DFT results

compound, symmetry, system, functional, remark, cell volume per atom [Å³ per atom], measured
2H-tin disulfide, -, -, LDA, -, 22, -
GeO8SiZr2, I-4, -1% strain applied along the [100] axis, PET-OMAD-S (machine-learned potential), -, 10, -
MoReSe4, P-6m2, at a pressure of 4.5 GPa, rev-vdW-DF2, -, 19, -
ordered Ge0.5Si0.5O2, P321, "biaxial ε∥ = -1.6%, (0001) plane", CHGNet 0.3.0 (machine-learned potential), -, 17, -
BiFeO6Pb2, Fm-3m, -, MACE-MPA-0 (machine-learned potential), not the ground state, 14, -
AgKO, F-43m, -, r2SCAN, -, 18, AgKO (I-4m2): volume 22.20 Å³/atom (diffraction)
GaAl2P2As, P3m1, -, PBEsol+D3(BJ), -, 21, -
LaY2ScO6, R3, -, MACE-MPA-0 (machine-learned potential), -, 15, -
Pb3Pt2S4Se, Cm, -, PBEsol, -, 23, -
LiCaCoF6, Cc, -, PBE+U, -, 13, -
Co2Ir, P-3m1, -2.4% strain applied along the [0001] axis, LDA, not the ground state, 11, -
Cl2GeSb2Si, Pmm2, -, r²SCAN+D3(BJ), -, 29, -